{"formula": "Li2BeF4", "sg": "I-42m, #121", "experiment": "Li2BeF4 (R-3): volume = 10.82 Å³/atom (diffraction)", "xc": "rev-vdW-DF2", "volume [Å³ per atom]": 11.0}
{"formula": "LiAuS", "sg": "Cmcm, #63", "experiment": "LiAuS (Fddd): volume = 18.69 Å³/atom (153 K, diffraction)", "xc": "r²SCAN+rVV10", "volume [Å³ per atom]": 19.5}
{"formula": "RaGaReN4", "sg": "I-4, #82", "xc": "r2SCAN", "volume [Å³ per atom]": 19.6}
{"formula": "WI4Cl2", "sg": "P-1, #2", "xc": "r²SCAN+rVV10", "volume [Å³ per atom]": 32.6}
{"formula": "BiSbF6", "sg": "Pmn21, #31", "xc": "rev-vdW-DF2", "volume [Å³ per atom]": 14.5}
{"formula": "Hg2IBr3", "sg": "C2", "xc": "r²SCAN+rVV10", "volume [Å³ per atom]": 34.5}
{"formula": "AlB4O6N", "sg": "P63mc, #186", "xc": "r2SCAN", "volume [Å³ per atom]": 7.5}
{"formula": "CaZn7O8", "sg": "P3m1, #156", "xc": "r2SCAN", "volume [Å³ per atom]": 12.4}
{"formula": "TlCl", "sg": "Cmcm, #63", "experiment": "TlCl (Pm-3m): volume = 29.68 Å³/atom (diffraction)", "xc": "optB86b-vdW", "volume [Å³ per atom]": 30.0}
{"formula": "Bi2In2TeSe5", "sg": "R3m, #160", "xc": "HSE06+D3", "volume [Å³ per atom]": 26.3}
{"formula": "Pd3HgPbSe2", "sg": "R-3m, #166", "xc": "r2SCAN", "volume [Å³ per atom]": 21.1}
{"formula": "Tc2AlB2", "sg": "P4/mbm, #127", "xc": "PBEsol", "volume [Å³ per atom]": 10.2}
{"formula": "Au2Zn", "sg": "I4/mmm, #139", "xc": "r2SCAN", "volume [Å³ per atom]": 16.2}
{"formula": "CaSbS2I", "sg": "C2/m, #12", "xc": "rev-vdW-DF2", "volume [Å³ per atom]": 28.2}
{"formula": "Sm3SbO7", "sg": "Cmcm, #63", "xc": "r2SCAN", "volume [Å³ per atom]": 14.0}
{"formula": "BaPt2Zn2", "sg": "I4/mmm, #139", "xc": "PBEsol", "volume [Å³ per atom]": 20.3}